First-principles data

At the DFT (r2SCAN) level, Ca4HfZr3Te12 (space group P-1, no. 2) (remark: doubtful: it includes the strain energy of another functional's geometry) shows an E_f of -1.29 eV per atom.
At the DFT (PBEsol) level, NbH (space group I4/mmm) shows an E_f of -0.23 eV per atom.
According to DFT (LDA), a sheet of 3R-NbSe2 (space group R3m) (1 layer) (remark: doubtful: it includes the strain energy of another functional's geometry) has an E_f of -0.83 eV per atom.
At the DFT (PBEsol) level, Te8S (space group C2) shows an E_f of 0.01 eV per atom.
According to DFT (PBEsol), Ba2Sr2HfZr3O12 (space group P4mm, no. 99) has an E_f of -3.39 eV per atom.
According to DFT (PBEsol), Ga3Al3AsP5 (space group Cm) has an E_f of -0.47 eV per atom.
At the DFT (PBEsol) level, MoFeCuMg (space group P4mm) shows an E_f of 0.31 eV per atom.
According to PET-OMAD-S (machine-learned potential), In2Ga4P3As3 (space group Cm, no. 8) has an E_f of -0.28 eV per atom.
At the SevenNet-l3i5+D3(BJ) (machine-learned potential) level, InGaAl2O6 (space group R3, no. 146) shows an E_f of -2.39 eV per atom.
According to r2SCAN+SOC, MgGeSi2N4 (space group I-4, no. 82) has an E_f of -0.72 eV per atom.
At the DFT (PBEsol) level, In5P2AsSb2 (space group Cm, no. 8) shows an E_f of -0.12 eV per atom.
According to DFT (LDA), orthorhombic platinum monosilicide (space group Pnma, no. 62) (remark: doubtful: it includes the strain energy of another functional's geometry) has an E_f of -0.70 eV per atom. Experiment gives it a formation enthalpy of -0.62 eV/atom (298.15 K).